When Cd₃Cu₂P₁₀ [R3m, #160] (+1% [1-100] uniaxial strain) is calculated with PET-OMat-S (machine-learned potential), the mean atomic volume is 20.0 Å³/atom.
We ran revPBE on InAg [P3m1, #156] (+0.8% [0001] uniaxial strain) (remark: doubtful) and found that its D(E) averaged from about 0.2 eV below to about 0.2 eV above EF is 0.324 states/eV per atom.
When hexagonal-diamond Ge [P63/mmc] (started as lonsdaleite) is calculated with GFN1-xTB (tight binding), the elastic stiffness coefficient c44 is 26.84 GPa, the energy relative to the P63/mmc phase is 1.64 meV atom⁻¹, the Hill-averaged Poisson ratio is 0.309, the empirically estimated Vickers hardness is 4.604 GPa, the speed of sound (longitudinal, polycrystalline) is 4.723 km s⁻¹ and the vt (polycrystal) is 2.481 km s⁻¹. In experiments on Ge (Fd-3m), the Poisson's ratio is 0.28, the Knoop hardness is 7.65 GPa and the longitudinal speed of sound is 5.18 km/s (293 K). In experiments on Ge (cubic, Fd-3m), the transverse speed of sound is 3.207 km/s (0 K).
We ran MACE-MPA-0 (machine-learned potential) on MoZr₄N₅ [R-3m, #166] and found that its E_f is -1.42 eV per atom.
When NbTaK₂O₆ [Fm-3m, #225] is calculated with GW (G₀W₀@PBE), the calculated smallest valence-to-conduction band gap at the same k-point is 2.724 eV.
When AuNiMn₂Sb₂ [R3m, #160] (P = 6 GPa) is calculated with DFT-PBEsol, the D(E) averaged from about 0.2 eV below to about 0.2 eV above EF is 0.336 states/eV per atom, the electron spin polarization in an energy window around EF is 4.95 % and the maximum site-projected spin moment is 3.771 Bohr magnetons.
We ran WC on L10 GaTi [P4/mmm, #123] (+0.8% (001) biaxial strain) and found that its D(E) averaged from about 0.2 eV below to about 0.2 eV above EF is 0.694 states/eV per atom and its average vF is 4.250 10⁵ m/s.
When SiGe₉ [Imm2, #44] is calculated with GFN1-xTB (tight binding), the mean atomic volume is 24.1 Å³/atom.
We ran HSE06@PBE on Ga3P2As [P3m1] and found that its calculated Eg is 2.04 eV.
When Pd2Cd [P63/mmc] is calculated with DFT-PBE, the a is 5.285 Å, the c-axis length is 17.56 Å, the theoretical density is 10.17 g/cc and the mean nearest-neighbour distance is 2.790 Å.
We ran DFT-PBEsol on CaHg2Sb2 [I4/mmm] (remark: doubtful) and found that its a is 4.180 Å, its c-axis length is 15.98 Å, its mean nearest-neighbour distance is 2.975 Å, its minimum first-shell coordination distance d_min of Ca is 3.279 Å and its first-shell Ca bond distance (max.) is 3.279 Å.
We ran DFT-PBE on a two-dimensional structure of MoZrSe₂Te₂ (lattice parameters set to ZrVSe₂Te₂ values) (remark: doubtful) and found that its work function Φ is 4.64 eV.
We ran DFT-r2SCAN on hexagonal titanium diboride and found that its D(E) averaged from about 0.2 eV below to about 0.2 eV above EF is 0.125 states/eV per atom, its G_VRH is 267.1 GPa, its VRH-averaged elastic modulus E is 597.8 GPa, its elastic stiffness coefficient c11 is 680.7 GPa, its elastic stiffness coefficient c12 is 70.14 GPa and its elastic stiffness coefficient c13 is 102.3 GPa. In the lab, TiB2 (P6/mmm) shows a shear modulus of 264.3 GPa, a Young's modulus of 530 GPa (hexagonal), a C11 of 654.5 GPa (single crystal, 300 K, rectangular parallelepiped resonance), a C12 of 48 GPa (single crystal, dynamic resonance) and a C13 of 101 GPa (hexagonal).
When CdMnTe2 [Cm] (-0.75% biaxial strain in the (001) plane) is calculated with DFT-PBEsol, the magnetization M is 0.00 μB per atom.
We ran DFT-PBE on rock-salt HfN [Fm-3m] (+1.5% biaxial strain in the (001) plane) and found that its mean atomic volume is 12.0 Å³/atom. Measurements on unstrained HfN (Fm-3m) find a volume of 11.53 Å³/atom (diffraction).
When Ga₄TeSe₂S [P3m1, #156] is calculated with PBE+D3(BJ), the E_f is -0.50 eV per atom.
When InAl₂Ga₃N₃P₃ [P31m, #157] (-1.5% (11-20) biaxial strain) is calculated with DFT (LDA), the mean atomic volume is 15.3 Å³/atom.
We ran MACE-MPA-0 (machine-learned potential) on CGeSi [P3m1, #156] and found that its E_f is 0.33 eV per atom.
When MnTmSi₃ [Cmmm, #65] is calculated with DFT-PBE, the E_f is -0.42 eV per atom.
When Cu₃TiO₄ [P2/m, #10] (P = 4.5 GPa) is calculated with DFT-r2SCAN, the magnetization M is 0.12 μB per atom.
When Sn₃Ge₃P₈ [R3, #146] is calculated with DFT-PBE, the theoretical density is 4.230 g/cc, the mean nearest-neighbour distance is 2.421 Å, the a is 12.17 Å, the c-axis length is 7.540 Å and the mean distance between the phosphorus site and the 3 closest atoms is 2.477 Å.
When HgCd₄S₅ [Imm2, #44] (+2% (001) biaxial strain) is calculated with DFT-PBEsol, the mean atomic volume is 25.0 Å³/atom.
We ran DFT-PBE on Ti3GaN4 [Pm-3m] and found that its E_f is -1.19 eV per atom.
When HfSiC₂ [P6₃mc, #186] is calculated with MACE-MPA-0 (machine-learned potential) (remark: doubtful: it relaxed to a cell whose proportions differ from the given one's by over 8%), the mean atomic volume is 13.0 Å³/atom.
When V₂ZnBa₆O₁₂ [C2/m, #12] is calculated with DFT-r2SCAN, the magnetization M is 0.00 μB per atom.
When AlTaO4 [I-4m2] (-2% biaxial strain in the (001) plane) is calculated with GW (G₀W₀@PBE), the calculated smallest valence-to-conduction band gap at the same k-point is 4.084 eV.
When GeSi3 [Pmc21] (+6.75% shear strain between [001] and [100]) is calculated with DFT-HSE06, the calculated Eg is 0.65 eV.
When YGaAl4N6 [Cm] is calculated with DFT-PBEsol, the electron effective mass m* is 0.27 m₀.
When zinc blende indium phosphide [F-43m, #216] is calculated with GFN1-xTB (tight binding) (remark: without LO-TO splitting), the highest phonon wavenumber at q = 0 (without LO–TO splitting) is 332 cm^-1. In the lab, it shows a highest zone-centre phonon of 302 cm⁻¹ (zinc blende, confocal micro-Raman).
We ran PET-OMat-S (machine-learned potential) on Ru₂Cu₃NaS₆ [C2/m, #12] (+1.12% shear, axes [100] and [010]) and found that its E_strained − E_unstrained is -0.854 meV atom⁻¹ and its shear stress component is -0.070 GPa.
When Ge₅Si₂C₃ [R3m, #160] is calculated with PET-OMat-S (machine-learned potential), the G_VRH is 42.28 GPa, the VRH-averaged elastic modulus E is 111.4 GPa, the elastic stiffness coefficient c11 is 139.4 GPa, the elastic stiffness coefficient c12 is 66.05 GPa, the elastic stiffness coefficient c13 is 81.39 GPa and the elastic stiffness coefficient c33 is 195.7 GPa.
We ran DFT-HSE06 on TiGeO₄ [Cmmm, #65] and found that its calculated smallest valence-to-conduction band gap at the same k-point is 2.760 eV.